Computed values

Calculations on monoclinic Zn$_2$Hf$_2$GeO$_8$ (space group C2/m, monoclinic) with MACE-MPA-0+D3(BJ) (machine-learned potential) yield a bulk modulus of 72 GPa. With MACE-MPA-0 (machine-learned potential), we obtain for trigonal GaAl$_5$As$_4$Sb$_2$ (space group P3m1, trigonal) a bulk modulus of 67 GPa. With MACE-MPA-0 (machine-learned potential), we obtain for trigonal SrPbTeO$_6$ (space group P312, trigonal) (lattice fixed to that of SrSnTeO$_6$) a bulk modulus of 99 GPa. Calculations on trigonal CsTlHg$_2$Sb$_2$ (space group P$\bar{3}$m1, trigonal) with MACE-MPA-0 (machine-learned potential) yield a bulk modulus of 20 GPa. With HSE, we obtain for Sn2Se (space group P63/mmc) a bulk modulus of 48 GPa. With PET-OMAD-S (machine-learned potential), we obtain for PbCd3SeTe3 (space group R3m) a bulk modulus of 38 GPa. With SevenNet-l3i5 (machine-learned potential), we obtain for tetragonal MnAg$_5$Al (space group P4/mmm, tetragonal) (remark: doubtful: it relaxed to a cell whose proportions differ from the given one's by over 8%) a bulk modulus of 88 GPa. Calculations on tetragonal Sc$_5$RuAu$_4$ (space group P4/mmm, tetragonal) with PET-OMat-S (machine-learned potential) yield a bulk modulus of 110 GPa. With SevenNet-0 (machine-learned potential), we obtain for CrGa2As2 (space group Ibam) a bulk modulus of 84 GPa. With SevenNet-0 (machine-learned potential), we obtain for Zr2Ti4FeAs2 (space group Amm2) a bulk modulus of 122 GPa. Calculations on rhombohedral Na$_3$ScCl$_6$ (space group R$\bar{3}$, rhombohedral) with GGA-PBEsol yield a bulk modulus of 24 GPa. Calculations on Ta5WMo4 (space group P4/mmm) with MACE-MPA-0 (machine-learned potential) yield a bulk modulus of 277 GPa. With MACE-MPA-0+D3(BJ) (machine-learned potential), we obtain for rhombohedral Mg$_2$Mn$_2$S$_3$Te (space group R3m, rhombohedral) a bulk modulus of 43 GPa. Calculations on Ag5Pt2 (space group I4/mmm) with GGA-PBEsol yield a bulk modulus of 154 GPa. With HSE, we obtain for monoclinic TiNi$_2$Al$_5$ (space group P2/m, monoclinic) a bulk modulus of 124 GPa. Calculations on hexagonal GdPdGe (space group P$\bar{6}$2m, hexagonal) with GGA-PBEsol yield a bulk modulus of 111 GPa. With Stillinger-Weber (force field), we obtain for rhombohedral CdHgZn$_3$Se$_5$ (space group R3m, rhombohedral) a bulk modulus of 61 GPa. With MACE-MPA-0 (machine-learned potential), we obtain for orthorhombic VFeAs2 (space group Pmc21) a bulk modulus of 126 GPa. With PET-OMAD-S (machine-learned potential), we obtain for monoclinic Mg$_2$LuWO$_6$ (space group C2/m, monoclinic) a bulk modulus of 130 GPa. Calculations on orthorhombic Cu$_2$HgGeSe$_3$Te (space group Amm2, orthorhombic) with PET-MAD-S 1.6 (machine-learned potential) yield a bulk modulus of 56 GPa. Calculations on hexagonal MnB$_2$ (space group P6/mmm, hexagonal) (lattice fixed to that of NbB$_2$) with GGA-PBEsol yield a bulk modulus of 46 GPa. In experiments on unstrained MnB2 (P6/mmm), the bulk modulus is 169.9 GPa (powder, X-ray diffraction in a diamond anvil cell). With r²SCAN, we obtain for CsRbLi2Cd2Te4 (space group C222) a bulk modulus of 20 GPa. Calculations on CsNbCl3 (space group P63/mmc) with MACE-MPA-0 (machine-learned potential) (remark: doubtful: it relaxed to a cell whose proportions differ from the given one's by over 8%) yield a bulk modulus of 15 GPa. With GGA-PBEsol, we obtain for NiPd3 (space group Cmmm) a bulk modulus of 205 GPa.